Simulation summary

C$_2$H$_6$Cd (P2$_1$/c, No. 14), at 6 GPa by r2SCAN+D3(BJ) → average volume per atom 7.7 Å^3/atom [measured: C2H6Cd (P21/c) at ambient pressure: volume 11.16 Å³/atom (150 K, diffraction)]